Calculated properties

compound & symmetry & system & theory & remark & result & expt. \\
\hline
Pt3PdSe8 & - & ultrathin sheet & r2SCAN+rVV10 & - & electron affinity 4.86 eV & - \\
Ba2Au2SnAs & P-6m2 & gallium substituting for arsenic (Ga_As), substitution level 1/4 & HSE12s & - & density of states within about 0.4 eV of the Fermi level 0.479 states/eV per atom & - \\
W2MoReS8 & Imm2 & antimony substituting for tungsten (Sb_W), substitution level 1/4 & r2SCAN+rVV10 & - & substitution energy 5.31 eV & - \\
FeNi4Zn3 & P4/mmm & - & MS1 & - & density of states within about 0.4 eV of the Fermi level 0.436 states/eV per atom; spin polarisation near the Fermi level -23.64 %; largest spin moment on one atom 3.018 μB & - \\
HfTiMoCo & F-43m & (110) surface, 4.4 Å film & HSEsol & - & calculated band gap 0.00 eV & - \\
SrZn2Al2 & I4/mmm & - & GGA-PBEsol & - & elastic constant C33 105.8 GPa; elastic constant C44 52.80 GPa; Poisson's ratio (Hill average) 0.213; longitudinal speed of sound in a polycrystal 5.215 km/s; transverse speed of sound in a polycrystal 3.149 km/s; elastic Debye temperature 382.2 K & - \\
CuSe2 & P63/mmc & (10-10) surface plane, 9.8 Å thick film & HSE & - & calculated band gap 0.00 eV & bulk CuSe2 (Pa-3): band gap 0 eV (a metal, no gap) \\
Sc4IrNi2 & R-3m & neutral vacant scandium site (Va_Sc) (7-fold site), periodic cell with 28 atoms & GGA-PBEsol & - & density of states within about 0.4 eV of the Fermi level 0.631 states/eV per atom & - \\
tetradymite-type Sb2SeTe2 & - & bismuth substituting for selenium (Bi_Se), substitution level 1/7 & HSE06+D3(BJ) & - & calculated widest gap near the Fermi level 0.308 eV; calculated gap between filled and empty levels 0.000 eV & undoped Sb2SeTe2 (R-3m): band gap 0.34 eV (296 K, optical transmission) \\
CaTlBr3 & P21/m & - & r2SCAN+rVV10 & - & volume 33.5 Å³/atom & - \\
La2CoCuC & P4/mmm & - & GGA-PBEsol & - & lattice constant a 5.229 Å; lattice constant c 3.586 Å & - \\
ScHf4N4 & I4/m & (001) surface plane, 4.5 Å thick film & r2SCAN+D3(BJ)-ATM+SOC & doubtful: it includes the strain energy of another functional's geometry & surface energy 1.89 J/m2 & - \\
Na2ScSbSe2S2 & P2/m & - & r²SCAN & - & hole mass (harmonic mean over directions) 0.371 m_e; shear modulus (Hill average) 30.85 GPa; Young's modulus (Hill average) 75.92 GPa; Poisson's ratio (Hill average) 0.231; longitudinal speed of sound in a polycrystal 4.738 km/s; transverse speed of sound in a polycrystal 2.804 km/s & - \\
ZnTe & F-43m & rhenium substituting for zinc (Re_Zn), substitution level 1/16 & WC & doubtful: it includes the strain energy of another functional's geometry & substitution energy 5.30 eV & - \\
Ta5W4Pt & P4/mmm & (110) surface plane, 9.1 Å thick film & r2SCAN+SOC & - & density of states within about 0.2 eV of the Fermi level 0.682 states/eV per atom & - \\
Ca3Pd2Ag7 & R-3m & - & r²SCAN & - & formation energy -0.29 eV/atom & - \\
Hf2Zr2S5Te3 & Pm & ultrathin sheet, 3-layer & SCAN+rVV10 & - & density of states within about 0.2 eV of the Fermi level 0.098 states/eV per atom & - \\
In2B2As3Sb & Cm & neutral vacant indium site (Va_In) (next to 2 As and 2 Sb), periodic cell with 48 atoms & r2SCAN+SOC & - & density of states within about 0.4 eV of the Fermi level 0.068 states/eV per atom & - \\
MgScNi4 & F-43m & neutral vacant nickel site (Va_Ni), periodic cell with 24 atoms & LAK & - & density of states within about 0.4 eV of the Fermi level 0.827 states/eV per atom & - \\
MgAg8In2 & C2/m & - & MS-PBEl & doubtful: it includes the strain energy of another functional's geometry & formation energy -0.11 eV/atom & - \\
YInSe2 & R3m & neutral oxygen in an interstitial position (O_i), periodic cell with 28 atoms & MS-PBEl & - & calculated widest gap near the Fermi level 1.029 eV; calculated gap between filled and empty levels 1.029 eV & - \\
CrCo3S4 & P-43m & - & OFR2 & - & density of states within about 0.4 eV of the Fermi level 0.966 states/eV per atom & - \\
AlN & Fm-3m & - & AK13 & - & calculated widest gap near the Fermi level 5.955 eV; calculated gap between filled and empty levels 5.955 eV & AlN (P63mc): band gap 6.19 eV (7 K) \\
NbI5 & P21/c & - & LDA & - & formation energy -1.17 eV/atom & NbI5 (phase not stated): formation enthalpy -270 kJ/mol (298 K) \\
LaCo2 & P6/mmm & - & HSE & - & density of states within about 0.4 eV of the Fermi level 0.477 states/eV per atom; spin polarisation near the Fermi level -24.63 %; largest spin moment on one atom 1.840 μB & - \\
D022 TaNi3 & I4/mmm & (100) surface plane, 5.4 Å thick film & GGA-PBEsol & - & surface energy 3.09 J/m2 & - \\
MgCdSeTe & I212121 & - & MACE-MPA-0+D3(BJ) (machine-learned potential) & - & bulk modulus 43 GPa & - \\
TaRu2In & P4/mmm & tin substituting for indium (Sn_In), substitution level 1/8 & HSE & - & calculated gap between filled and empty levels 0.000 eV & - \\
KLiPdCl6 & P312 & - & LDA & - & elastic Debye temperature 192.7 K & - \\
Ca2MgIn6 & - & (10-10) slab, ≈11-Å-thick layer with the outermost In substituted by Al, indices in the ordered crystal's lattice basis & GGA-PBEsol & - & mean distance to the nearest neighbour 2.962 Å; height between the outermost atoms 9.013 Å; distance from a replaced site to the nearest atom of the rest of the film 2.770 Å & - \\
Sc3In2Al3N8 & P2/m & neutral nitrogen self-interstitial (N_i), 32-atom simulation cell, with respect to the elemental phases & vdW-DF2 & doubtful: it includes the strain energy of another functional's geometry & formation energy 4.35 eV & - \\
YInSe3 & R-3 & neutral vacant indium site (Va_In), periodic cell with 30 atoms & LDA & doubtful: the moment doesn't fit the electron count, so bands are partly filled on this k-mesh & net spin moment of the cell 2.015 μB; largest spin moment on one atom 0.293 μB & - \\